{"formula": "CGe7", "sg": "C2/m", "case": "neutral point defect Va(C), 32-atom cell, C-rich", "xc": "DFT (PBEsol)", "defect formation enthalpy ΔH_f [eV]": -1.2}
{"formula": "ScLiSn", "sg": "F-43m", "case": "Cd substituting for Li, 1 in 8", "xc": "revPBE", "remark": "doubtful: it includes the strain energy of another functional's geometry", "substitutional energy [eV]": 0.4}
{"formula": "MgS", "case": "(001)-oriented film, about 10 Å thick", "xc": "DFT (PBE)", "VBM depth below vacuum [eV]": 5.6}
{"formula": "NiAuIn2", "sg": "C2/m", "xc": "PET-OMat-S (machine-learned potential)", "bulk modulus B [GPa]": 88}
{"formula": "AlGaP2", "sg": "P3m1", "case": "neutral point defect Va(Al), 36-atom cell", "xc": "DFT (PBEsol)", "total spin magnetic moment of the cell [Bohr magnetons]": 1.073, "maximum atom-resolved spin moment [Bohr magnetons]": 0.176}
{"formula": "L12 LaSn3", "sg": "Pm-3m", "xc": "vdW-DF", "remark": "doubtful: it includes the strain energy of another functional's geometry", "formation enthalpy [eV/atom]": -0.4, "experiment": "formation enthalpy = -243 kJ/mol (give or take 0.021, by direct calorimetry)"}
{"formula": "Ge4Se3Te", "sg": "Cmc2_1", "case": "2D slab, 2 layers", "xc": "rev-vdW-DF2", "calculated E_g (direct) [eV]": 0.710}
{"formula": "AlGaInN3", "sg": "P3m1", "case": "point defect Pb(Al) (site 1 of 2), 1 in 6", "xc": "PBE+D3(BJ)", "remark": "doubtful", "total spin magnetic moment of the cell [Bohr magnetons]": 0.000, "maximum atom-resolved spin moment [Bohr magnetons]": 0.000}
{"formula": "GeMgN2", "sg": "P3m1", "case": "neutral point defect Va(Mg), 36-atom cell, from the pure elements", "xc": "MACE-MPA-0 (machine-learned potential)", "defect formation enthalpy ΔH_f [eV]": 6.8}
{"formula": "Ge2Pd6Si", "sg": "P-62m", "xc": "DFT (PBE)", "lattice constant a [angstrom]": 6.700, "c-axis length [angstrom]": 3.488, "volumetric mass density [g/cm3]": 9.941, "mean nearest-neighbor separation [angstrom]": 2.525, "smallest interatomic separation [angstrom]": 2.455}
{"formula": "(001)-oriented N3NbTi2 surface", "sg": "I4/mmm", "case": "19.4 Å film", "xc": "PET-OMat-S (machine-learned potential)", "surface formation energy [J/m2]": 1.2}
{"formula": "(010)-oriented Ca2In surface", "sg": "Pnma", "case": "10.6 Å film", "xc": "DFT (PBEsol)", "remark": "doubtful", "mean density of states in a window of roughly ±0.2 eV centred on E_F [states/eV per atom]": 0.890}